Compound	Symmetry	experiment	Method	Volume [Å^3/atom]
cesium potassium rhodium telluride (CsKRh2Te4)	R-3m, no. 166	-	r2SCAN	29.6
cesium tantalum telluride (Cs3TaTe4)	I-43m, no. 217	-	PBE	50.7
cobalt beryllium silicide (Co2Be3Si)	I4/mmm, no. 139	-	r2SCAN	9.0
rubidium sodium chromium fluoride (Rb2NaCrF5)	P4/mmm, no. 123	-	r2SCAN	17.1
BeH(BH4)	I212121	-	r2SCAN	8.7
BaBiF6	P-1	-	r2SCAN+rVV10	14.6
dolomite-type SrSn(BO3)2	R-3, no. 148	volume = 11.82 Å³/atom (diffraction)	PBE	12.3
manganese technetium chloride (MnTcCl5)	C2/m, no. 12	-	r2SCAN+U+rVV10	23.2